DFT results

We ran PBEsol on tetragonal CaPb4Te5 (space group I4/m, tetragonal) and found that its onset of strong absorption (10 per μm) is 1.404 eV, its reflectance at 589 nm is 63.04 %, its refractive index at 589 nm is 5.437, its extinction coefficient at 589 nm is 4.173, its refractive index at 193 nm is 0.960 and its extinction coefficient at 193 nm is 1.556.
We ran r²SCAN on CaCoRuGe2 (space group I-4m2) (+2.4% uniaxial strain along [001], other dimensions held) and found that its density of states within about 0.2 eV of the Fermi level is 0.565 states/eV per atom, its energy relative to the unstrained cell is 4.138 meV/atom and its uniaxial stress, positive in tension is 3.280 GPa.
We ran RPA@r2SCAN on tetragonal TiNbSb (space group I4mm, tetragonal) and found that its energy of formation is -0.4 eV per atom.
When AlY (space group Pm-3m) is calculated with PET-MAD-S 1.6 (machine-learned potential), the shear modulus (Hill average) is 38.80 GPa, the Young's modulus (Hill average) is 95.83 GPa, the elastic constant C11 is 86.22 GPa, the elastic constant C12 is 47.30 GPa, the elastic constant C44 is 61.39 GPa and the Poisson's ratio (Hill average) is 0.235.
When orthorhombic Ag2CdSnS2Se2 (space group Aem2, orthorhombic) is calculated with PBEsol, the volume is 26 Å³ per atom.
We ran HSE06 on Hg2Mg4S2Te3Se (space group Cm) and found that its calculated smallest direct gap is 1.088 eV.
We ran PET-MAD-S 1.6 (machine-learned potential) on In4Hf2WO12 (space group P1) and found that its bulk modulus is 187 GPa.
When monoclinic Cd5ZnS5Se (space group Cm, monoclinic) is calculated with r²SCAN, the mean electron mass is 0.15 electron masses.
When trigonal TiSnTaS6 (space group P3m1, trigonal) (-0.5% [11-20] uniaxial strain) is calculated with r2SCAN+D3(BJ), the density of states within about 0.2 eV of the Fermi level is 0.296 states/eV per atom, the energy relative to the unstrained cell is 0.233 meV/atom and the uniaxial stress, positive in tension is -0.735 GPa.
When orthorhombic Fe3SiO (space group Cmcm, orthorhombic) is calculated with PBEsol, the density of states within about 0.2 eV of the Fermi level is 1.043 states/eV per atom, the spin polarisation near the Fermi level is -48.79 % and the largest spin moment on one atom is 1.922 μB.
When hexagonal CdAuSb (space group P63mc, hexagonal) (at the lattice parameters of MgAuSb) is calculated with HSE06, the density of states within about 0.2 eV of the Fermi level is 0.253 states/eV per atom.
We ran TM on orthorhombic PtPd2Al (space group Fmmm, orthorhombic) and found that its calculated band gap is 0.0 eV.
We ran SOGGA on tetragonal LiAg2PSe4 (space group I-4, tetragonal) and found that its mean electron mass is 0.16 electron masses.
When YCoFeGe2 (space group I-4m2) is calculated with AM05, the density of states within about 0.2 eV of the Fermi level is 0.544 states/eV per atom.
We ran r2SCANh on MgBi2O6 (space group P42/mnm) (+1% biaxial strain in the (001) plane) and found that its calculated band gap is 0.8 eV. Experimentally, unstrained MgBi2O6 (P42/mnm) has a band gap of 1.8 eV (powder, optical band gap).
We ran PBEsol on rhombohedral Mg3CdZn3O7 (space group R3m, rhombohedral) (biaxial ε_∥ = +1.2%, (0001) plane) and found that its mean electron mass is 0.20 electron masses.